Simulation summary

With r²SCAN, we obtain for monoclinic Ca3Al2P4 (space group C2/c) a wavenumber of the most intense Raman band of 335 cm⁻¹, an area percentage of the strongest Raman peak of 26, a Raman scattering efficiency S of the strongest mode of 500 ×10⁻⁹ per cm per sr, a total Raman scattering efficiency of 1900 ×10⁻⁹ per cm per sr and an average electronic dielectric constant of 7.68.

Calculations on HfS2 (space group P63/mmc) with r²SCAN+rVV10 and r²SCAN yield a wavenumber of the most intense Raman band of 334 cm⁻¹, an area percentage of the strongest Raman peak of 70, a Raman scattering efficiency S of the strongest mode of 1600 ×10⁻⁹ per cm per sr, a total Raman scattering efficiency of 2300 ×10⁻⁹ per cm per sr and an average electronic dielectric constant of 6.67. Experiment gives HfS2 (P-3m1) an electronic permittivity of 6.2 (in the basal plane).